Simulation summary

formula & symmetry & system & functional & remark & result & observed \\
\hline
hexagonal Mn3Sn intermetallic & P63/mmc & - & CHGNet 0.3.0 (machine-learned potential) & - & volume 14.9 Å³ per atom & - \\
tetragonal Nb3Au2 intermetallic & I4/mmm & (0 0 1)-oriented surface, thickness t = 22.7 Å & DFT-PBEsol & - & mean distance to the nearest neighbour 2.819 Å; distance between the film's outermost nuclei 21.15 Å; shortest distance between two atoms 2.808 Å & - \\
cubic ordered Na0.75Li1.25Se & P-43m & - & r2SCAN+D3(BJ) & - & bulk modulus 33 GPa & - \\
(0 0 1)-oriented orthorhombic titanium boride TiB surface & Pnma & thickness t = 9.1 Å & DFT-PBE & doubtful: it includes the strain energy of another functional's geometry & surface energy 3.10 J/m² & - \\
monoclinic ordered Zr0.25Hf0.5Ti0.25N & Cm & - & MACE-MPA-0 (machine-learned potential) & - & volume 11.4 Å³ per atom & - \\
monoclinic Ge2Si2N4SO & Cm & - & DFT-PBE & - & density 3.748 g/cm³; mean distance to the nearest neighbour 1.784 Å; lattice constant a 5.625 Å; lattice constant b 9.610 Å; lattice constant c 5.008 Å; β of the conventional cell 91.06 ° & - \\
monoclinic copper indium telluride CuInTe2 & C2/m & - & DFT-PBE & - & lattice constant a 7.161 Å; lattice constant b 4.158 Å; lattice constant c 7.223 Å; density 7.088 g/cm³; mean distance to the nearest neighbour 2.853 Å; β of the conventional cell 109.2 ° & CuInTe2 (chalcopyrite, I-42d): density 6.1 g/cm³ \\
orthorhombic VW3 intermetallic & Cmmm & (0 1 0)-oriented surface, thickness t = 8.9 Å & DFT-PBEsol & - & surface energy 3.45 J/m² & - \\
(1 0 0)-oriented tetragonal protactinium antimonide PaSb2 surface & P4/nmm & thickness t = 10.7 Å & DFT-r2SCAN & - & surface energy 1.07 J/m² & - \\
monoclinic ZnGeO2 & Pm & - & DFT-PBEsol & - & static dielectric constant 14.5 & - \\
(0 0 1)-oriented fcc Pt surface & - & thickness t = 11.7 Å & DFT (LDA) & - & surface energy 2.44 J/m² & Pt (Fm-3m): mean surface energy 2.28 J/m² (solid at melting point) \\
monoclinic zirconium tin selenide ZrSnSe4 & P2/m & 2D sheet, 1 monolayer & PBE+D3(BJ) & - & formation energy -0.70 eV per atom & - \\
cubic Ni2AuSn intermetallic & Fm-3m & - & DFT-PBEsol & - & volume 14.2 Å³ per atom & - \\
FeSb & Cmcm & P substituting for Sb, 1 in 16 & DFT-PBEsol & - & lattice constant a 3.919 Å; lattice constant b 6.740 Å; lattice constant c 4.993 Å; mean distance from the doped site to its 6 nearest neighbours 2.343 Å; change in volume per atom -1.905 % & - \\
Au$_{3}$Rb$_{2}$KSb$_{2}$ & #166 & neutral Rb on the K site, relative to the pure elements, supercell of 32 atoms & DFT-PBEsol & doubtful & formation energy -0.12 eV & - \\
monoclinic ordered HfGe0.5Si0.5O4 & C2 & neutral V_O (next to 1 Ge), pure-element reservoirs, 24-atom supercell & DFT (LDA) & doubtful: it includes the strain energy of another functional's geometry & formation energy 4.46 eV & - \\
BiSbTe3 & - & As_Te (next to 2 Bi and 4 Sb) in a sheet, 8.33% As doping & revPBE & doubtful & net spin moment of the cell 0.037 μB; largest spin moment on one atom 0.008 μB & - \\
BaMg2Tl & Fm-3m & (110) surface, 8.1 Å film & DFT-PBEsol & - & surface energy 0.53 J/m² & - \\
rhombohedral TiZrCN & R3m & neutral V_Ti, pure-element reservoirs, 28-atom supercell & DFT-PBEsol & - & formation energy 6.30 eV & - \\
monoclinic ordered NiGe0.625Si0.375 & Pm & - & PW91 & - & density of states within about 0.4 eV of the Fermi level 0.311 states/eV per atom & - \\
triclinic ordered Ga0.2Al0.8As0.2Sb0.8 & P1 & - & DFT-PBE & doubtful: it relaxed to a cell whose proportions differ from the given one's by over 8% & bulk modulus 51 GPa & - \\
Sb2O3 & Pccn & (001) surface, 10.8 Å film & DFT-PBEsol & - & mean distance to the nearest neighbour 2.015 Å; distance between the film's outermost nuclei 10.29 Å; shortest distance between two atoms 1.963 Å & - \\
(11-20)-oriented rhombohedral ordered MgS0.25Se0.75 surface & R3m & thickness t = 8.2 Å & DFT-HSE06 & - & electron affinity 3.00 eV & - \\
LiNbO3-type ZnSnO3 & - & - & DFT (LDA) & - & volume 10.8 Å³ per atom & - \\
monoclinic Bi3SbTe6 & Cm & 2D sheet, 1 monolayer & PBE+D3(BJ) & - & ionization energy 5.23 eV & - \\
tetragonal MgHg2 intermetallic & I4/mmm & (1 0 1)-oriented surface, thickness t = 10.5 Å & MS2 & - & work function 4.23 eV & - \\
(0 0 1)-oriented orthorhombic titanium oxide TiO2 surface & Pnma & thickness t = 13.5 Å & DFT-PBEsol & - & ionization energy 6.65 eV & TiO2 (P42/mnm): ionisation energy 7.57 eV (single crystal, (001) face, UPS work function plus XPS valence-band edge) \\
rhombohedral MoSeTe & R3m & - & DFT-r2SCAN & - & electron effective mass 0.59 electron masses & - \\
Co2NiSi6 & P-3m1 & - & optB88-vdW & - & density of states within about 0.4 eV of the Fermi level 0.242 states/eV per atom & - \\
(1 1 1)-oriented fluorite-type NiSi2 surface & - & thickness t = 6.2 Å & PET-OMat-S (machine-learned potential) & - & surface energy 1.14 J/m² & - \\
monoclinic ordered Sb2S1.5Te1.25Se0.25 & Pm & - & PBE+D3(BJ) & - & formation energy -0.22 eV per atom & - \\
2H-SiC & - & neutral Si_C, C-rich chemical potentials, 36 atoms per supercell, biaxial ε_∥ = -0.75% in (0001) & MACE-MPA-0 (machine-learned potential) & - & formation energy 5.39 eV & - \\